| formula | space group | case | functional | remark | result | measured |
|---|---|---|---|---|---|---|
| ordered Sn0.25Ge0.75I2 | R-3m, #166 | - | rVV10 | - | volume 38 Å³ per atom | - |
| AsI3 (arsenic triiodide) | R-3, #148 | - | PBE+D3(BJ) | - | mean distance to the nearest neighbour 2.836 Å; lattice constant a 7.087 Å; mean distance from As to its 3 nearest neighbours 2.836 Å | a = 7.18 Å (hR8) |
| TaNbB2 | Amm2 | - | DFT-LDA | - | theoretical band gap 0.0 eV | - |
| Hf2TiN3 | I4/mmm | (001) surface, 6.7 Å film | DFT (PBE) | - | work function 2.2 eV | - |
| CaGeSi(11-20) surface | R3m, #160 | t_film = 7.8 Å | r2SCAN meta-GGA | - | density of states within about 0.2 eV of the Fermi level 0.320 states/eV per atom | - |
| NbSSe | R3m | sheet, 3 layers | rev-vdW-DF2 | - | density of states within about 0.2 eV of the Fermi level 0.932 states/eV per atom | - |
| rock-salt ZnO | Fm-3m | - | HSE06 hybrid DFT | - | theoretical band gap 2.4 eV | ZnO (P63mc): band gap = 3.37 eV (powder, 10 K, photoluminescence) |
| ZrSiC2(11-20) surface | R3m, #160 | t_film = 8.3 Å | DFT (PBEsol) | - | theoretical smallest direct gap 0.764 eV | - |
| MgLa2TiO6 | P21/c | - | DFT (PBEsol) | - | theoretical smallest direct gap 3.270 eV | - |
| SbGaSe2Te | R3m, #160 | - | PBE+D3(BJ) | - | lattice constant a 3.928 Å; lattice constant c 28.07 Å | - |
| In2AlP2Sb(010) surface | Imm2, #44 | t_film = 10.7 Å | DFT-LDA | doubtful: it includes the strain energy of another functional's geometry | surface energy 0.7 J/m² | - |
| Al2TeSe | P3m1 | Sb substituting for Te (site 1 of 2), 1 in 8 | HSE06 hybrid DFT | doubtful | net spin moment of the cell 0.499 μB; largest spin moment on one atom 0.131 μB | - |
| LaCuCoGe2 | I-4m2, #119 | - | PET-OMat-S (machine-learned potential) | - | shear modulus (Hill average) 51.17 GPa; Young's modulus (Hill average) 130.7 GPa; elastic constant C11 170.2 GPa; elastic constant C12 55.05 GPa; elastic constant C13 73.00 GPa; elastic constant C33 136.8 GPa | - |
| PdSeS | P2_1/c, #14 | - | PET-OMAD-S (machine-learned potential) | - | energy of formation -0.3 eV per atom | - |
| PtNiGeSi(100) surface | Pmn2_1, #31 | t_film = 5.3 Å | DFT (PBE) | - | work function 4.5 eV | - |
| Pb2SSe | Pmmn | As substituting for Se, 1 in 8 | DFT (PBE) | - | lattice constant a 4.306 Å; lattice constant b 6.097 Å; lattice constant c 8.617 Å; mean distance from the doped site to its 6 nearest neighbours 3.000 Å; change in volume per atom -1.201 % | - |
| ordered Cs1.5Rb0.5PdBiAs | Amm2, #38 | - | DFT (PBE) | doubtful | hole mass (harmonic mean over directions) 1.080 m_e | - |
| α-titanium tribromide | - | Mn dopant on a Ti site (MnTi), 25% Mn substitution | rev-vdW-DF2 | - | theoretical widest gap near the Fermi level 0.830 eV; theoretical gap between filled and empty levels 0.000 eV | - |
| SrGa2 (strontium digallide) | P6/mmm, #191 | K dopant on a Sr site (KSr), substitution level 1/8 | SevenNet-l3i5 (machine-learned potential) | - | substitution energy 1.3 eV | - |
| ThCo2Si2 | I4/mmm | (100) surface, 4.0 Å film | MACE-MPA-0 (machine-learned potential) | - | surface energy 1.7 J/m² | - |
| ordered Ga0.75Al0.25N(11-20) surface | P3m1, #156 | t_film = 8.0 Å | HSE06@PBE | - | theoretical band gap 3.0 eV | Ga0.75Al0.25N (alloy, P63mc): band gap = 3.95 eV (film, 106 nm, 300 K, spectroscopic ellipsometry) |
| LiMg2Ag3 | P-3m1, #164 | - | r2SCAN meta-GGA | - | density of states within about 0.4 eV of the Fermi level 0.295 states/eV per atom | - |
| MgTiO3 (magnesium titanate) | - | isolated sheet | r2SCAN meta-GGA | - | electron affinity 1.4 eV | - |
| Cs2PtCl6 | Fm-3m | S substituting for Cl, 1 in 24 | DFT (PBE) | - | net spin moment of the cell 1 μB; largest spin moment on one atom 0.465 μB | - |
| InGa2P2As | Imm2 | (100) surface, 6.1 Å film | BLYP | - | ionization potential 4.8 eV | - |
| GdN (gadolinium nitride) | Fm-3m, #225 | - | r2SCAN meta-GGA | - | net moment 3.5 μB per atom | saturation moment per atom = 3.3 μB (0 K) |
| NiO | Fm-3m | In substituting for Ni, 1 in 16 | DFT (PBE) | not the ground state | largest spin moment on one atom 1.549 μB | - |
| 3C-silicon carbide(110) surface | F-43m, #216 | 6.2 Å film with H-terminated surfaces | PBEsol+D3 | doubtful: it includes the strain energy of another functional's geometry | surface energy relative to the bulk and H2 molecules 0.029 J/m² | - |
| SnCdSeTe(11-20) surface | R3m, #160 | t_film = 4.3 Å | r2SCAN+SOC | doubtful: it includes the strain energy of another functional's geometry | surface energy 0.1 J/m² | - |
| V2HfMoO8 | Cmmm, #65 | Ti dopant on a vanadium site (Ti(V)), substitution level 1/4 | r2SCAN meta-GGA | - | density of states within about 0.4 eV of the Fermi level 0.309 states/eV per atom; spin polarisation near the Fermi level 99.48 %; net spin moment of the cell 7 μB; largest spin moment on one atom 1.535 μB | - |
| HfSe2 | - | sheet | DFT (PBE) | - | ionization potential 5.6 eV | - |
| Hf2CN | P-3m1, #164 | neutral N on the C site (NC), 36-atom cell, μ_i = μ_i(pure element) | DFT (PBEsol) | - | defect formation energy -2.4 eV | - |